Simulation summary

Crystal, Symmetry, Case, Method, Result, experiment
YSc2N3, C2/m, ε_biax = +0.5% in the (001) plane, DFT (PBE), softest optical mode frequency at q = 0 (negative if unstable) 139.2 cm⁻¹, -
PtPb4, P4/nbm, ε_biax = -0.75% in the (100) plane, DFT (PBE), average volume per atom 28.0 Å3/atom, unstrained PtPb4 (P4/nbm): volume = 26.55 Å³/atom (diffraction)